We ran HSE06 on AgBrCl2 (R-3m) and found that its calculated least direct gap is 1.68 eV and its calculated band gap with spin-orbit coupling is 1.63 eV.
We ran r2SCAN shifted to the HSE06 gap + SOC on TlC3H2Se (P-1) and found that its calculated onset above band gap is 0.18 eV, its onset of direct absorption at 10 per μm is 2.39 eV, its direct absorption at 589 nm is 2.7 per μm and its efficiency of an ideal solar cell 0.5 μm thick by direct absorption is 21.4 %.
When Sn3FeTi5 (Pbcm) is calculated with r2SCAN, the net magnetic moment is 0.0 μB per atom.
When Zn2Rh3Mn (Cmmm) is calculated with r2SCAN, the electrons per atom (filled shells, Mn 3d) is 5.5, the band centre from the Fermi level (filled shells, Mn 3d) is -2.66 eV, the electrons per atom (filled shells, Rh 4d) is 8.6, the band centre from the Fermi level (filled shells, Rh 4d) is -2.25 eV, the electrons per atom (filled shells, Zn 3d) is 10 and the band centre from the Fermi level (filled shells, Zn 3d) is -6.80 eV.
When KLaS2 (P63/mmc) is calculated with HSE06, the calculated band gap is 3.4 eV. In experiments on KLaS2 (R-3m), the optical gap is 3.82 eV (at room temperature, from the photoluminescence excitation spectrum, on a lightly Eu-doped single crystal).
When Zn5Cu2Rh (I4/mmm) is calculated with r2SCAN, the shear modulus is 54.5 GPa, the Young's modulus is 145 GPa, the Poisson ratio is 0.33, the density is 8.93 g/cm³, the hydrostatic bulk modulus is 143 GPa and the universal anisotropy index is 2.4.
When Nb5VSb2 (P-4m2) is calculated with r2SCAN, the quadrupole coupling size (Sb) is 36.6 MHz and the highest NQR line (Sb) is 10.9 MHz.
We ran r2SCAN on diopside-type MgCaGe2O6 and found that its electron mass (at 7° from c) is 0.39 m_e, its electron mass (at 7° from the normal to the bc plane) is 0.41 m_e and its electron mass (along b) is 0.44 m_e.
When Gd4VO4Se4 (C2/m) is calculated with r2SCAN shifted to the HSE06 gap, the calculated onset above band gap is 0.08 eV, the onset of direct absorption at 10 per μm is 2.75 eV, the direct absorption at 589 nm is 7.5 per μm and the efficiency of an ideal solar cell 0.5 μm thick by direct absorption is 23.1 %.
When PdNi3Y2As4 (P-4m2) is calculated with r2SCAN, the mean Bader charge (Y) is 1.78 e, the mean Bader charge (Ni) is -0.19 e, the mean Bader charge (Pd) is -0.51 e and the mean Bader charge (As) is -0.62 e.
We ran r2SCAN+rVV10 on C18H18N2O (P-1) and found that its energy above hull is 170 meV/atom, its cohesive energy is 5.03 eV/atom and its density is 1.33 g/cm³.
We ran r2SCAN+U shifted to the HSE06 gap on U3K4O10 (Cmmm) and found that its refractive index at long wavelengths is 1.94, its electronic permittivity is 3.77, its refractive index at 589 nm is 1.99, its birefringence at long wavelengths is 0.022, its birefringence at 589 nm is 0.018 and its Abbe number is 26.
We ran r2SCAN+rVV10 on AlSBr (C2/m) and found that its volume is 26 Å³ per atom.
We ran r2SCAN on Sn3Ag4MgSr2 (P-4m2) and found that its width of hyperbolic range is 0.00 eV and its mean interband ε2 from 800 to 2500 nm is 28.
We ran r2SCAN on GaInPd2 (P21) and found that its mean Bader charge (Pd) is -0.55 e, its mean Bader charge (In) is 0.63 e and its mean Bader charge (Ga) is 0.47 e.
We ran r2SCAN on CuZnF6 (R-3) and found that its mean Bader charge (Cu) is 1.83 e, its mean Bader charge (Zn) is 1.70 e and its mean Bader charge (F) is -0.59 e.